B1 KCl was studied in PBE0, where its formation energy equals -2.10 eV per atom. In the lab, it shows a formation enthalpy of -436.7 kJ/mol (298 K, Kubaschewski thermochemical tables). Within r²SCANh, alpha-SnSe (space group Pnma) is found to have a formation energy of -0.45 eV per atom. In the lab, it shows a formation enthalpy of -94.1 kJ/mol (298 K).